Compound  Space group  Case  Method  Average volume per atom [Å^3/atom]  observed
Sc3TlO  Pm-3m  -  hybrid DFT (HSE06)  17.5  -
C5H8Te3  C2/c  pressurized to 6 GPa  r2SCAN+D3(BJ)  11.3  -
Ta2Se3  P21/m  -  hybrid DFT (HSE06)  20.0  -
Hf3CdC  Cmcm  -  PET-OMat-S (machine-learned potential)  18.3  -
Sc4AgNi2Hg  R-3m  -  r2SCAN+rVV10  18.0  -
NpRu2Ge2  I4/mmm  -  SevenNet-l3i5 (machine-learned potential)  17.9  -
ZrNbSe2Te2  P3m1  -  rVV10  26.9  -
V2Pt3  I4/mmm  -  DFT-PBEsol  14.0  -
SnBr4  C2/c  pressurized to 8 GPa  PET-OMat-S+D3(BJ) (machine-learned potential)  25.7  SnBr4 (P21/c) at ambient pressure: volume 38.96 Å³/atom (diffraction)
Sc4RuCo  I422  pressurized to 2 GPa  SevenNet-l3i5 (machine-learned potential)  19.3  -
GeSiC2  Pmm2  -  DFT (r2SCAN)  11.6  -
ordered HgS0.25Se0.25Te0.5  I-4  +0.8% (100) biaxial strain  MACE-MPA-0 (machine-learned potential)  33.1  -